Simulation summary

CaF6VZn in P312, +3.6% biaxial strain in (0001), no Poisson relaxation by LDA+U => net magnetic moment 0.33 μB/atom
FeGeMn2 in F-43m by HSE12 => net magnetic moment 2.90 μB/atom
AsLaMn2Sb in Cmcm by HSE06 => net magnetic moment 1.76 μB/atom
AlCr6Si in P4/mmm by r2SCAN+rVV10 (remark: doubtful) => net magnetic moment 0.62 μB/atom
Al2CoPt2RuTi2 in C222 by rSCAN => net magnetic moment 0.22 μB/atom
Co4Ni in Immm, +2.4% biaxial strain in the (100) plane by LDA+SOC => net magnetic moment 1.41 μB/atom
Mg4Mn4SiGe3 in I4mm by PBEsol => net magnetic moment 0.62 μB/atom
Te2V in P-6m2, +2% isotropic strain within the (0001) plane by r2SCAN => net magnetic moment 0.33 μB/atom
CoCu2 in P-62m, at the lattice parameters of CoAl2 by r2SCAN => net magnetic moment 0.66 μB/atom
Co4NiPd in P2/m by LDA => net magnetic moment 1.26 μB/atom
CoNi4Pd in P2/m by PBEsol => net magnetic moment 0.78 μB/atom
Co2La2SiSn in P4mm by PBEsol (remark: doubtful: it relaxed to a cell whose proportions differ from the given one's by over 8%) => net magnetic moment 0.14 μB/atom
Al2NiPt in P4/mmm, at the lattice parameters of RuPtAl2 by optPBE-vdW => net magnetic moment 0.00 μB/atom
AlCr2Fe in Pmmm, +1.2% isotropic strain within the (001) plane by SCAN+rVV10 (remark: doubtful) => net magnetic moment 0.37 μB/atom
ScSbNi2O6 in R3, -0.5% biaxial strain in the (11-20) plane by HSE06 (remark: not the ground state) => net magnetic moment 0.40 μB/atom
Cu2O3S3Si2 in Pmm2 by LDA => net magnetic moment 0.00 μB/atom
Ti3Zn2Ge in P4/mmm by LDA (VWN) => net magnetic moment 0.00 μB/atom
D019 Co3W in P6_3/mmc, ε_[0001] = -2%, uniaxial by r2SCAN => net magnetic moment 0.33 μB/atom
D03 Fe3Ge, uniaxial ε_[111] = +2.4%, ε_⊥ = 0 by optB88-vdW => net magnetic moment 1.32 μB/atom; vs measured: unstrained Fe3Ge (Fm-3m): saturation moment per atom = 1.323 μB (saturation magnetisation)
CoFe2Pt2 in I4mm by r2SCAN => net magnetic moment 1.80 μB/atom
CuMnPd2 in Fm-3m by PBEsol+SOC => net magnetic moment 1.13 μB/atom
Ba2MnO6Ti in Fm-3m, at the lattice parameters of Ba2ZrMnO6 by PBEsol => net magnetic moment 0.30 μB/atom
GaGeMn in P4/nmm, -1.2% isotropic strain within the (100) plane by r2SCAN => net magnetic moment 0.99 μB/atom; vs measured: unstrained GaGeMn (Cu2Sb type, P4/nmm): saturation moment per atom = 0.553 μB
HfO4V2 in I4_1/amd by HISS => net magnetic moment 0.00 μB/atom
Hf2Mn6Ta3Zr in Cmmm by r2SCAN+rVV10 => net magnetic moment 0.14 μB/atom
AuNd2Si2Zn in P-6m2, at 4 GPa by optB88-vdW+U+SOC => net magnetic moment 1.11 μB/atom
MnHgS2 in P3m1 by r2SCAN => net magnetic moment 1.25 μB/atom
CoGa2Nb in P4/mmm, ε_[100] = -3%, uniaxial by AM05 => net magnetic moment 0.07 μB/atom
K2MnF2Cl4 in I4/mmm by r2SCAN+SOC => net magnetic moment 0.33 μB/atom
MnNi4Pt in Cmmm, ε_[100] = +0.75%, uniaxial by r2SCAN => net magnetic moment 1.17 μB/atom
Bi2CoO6 in P-31m, ε_[0001] = +1.6%, uniaxial by r2SCAN => net magnetic moment 0.34 μB/atom
NTi in P-6m2 by HSE06 => net magnetic moment 0.47 μB/atom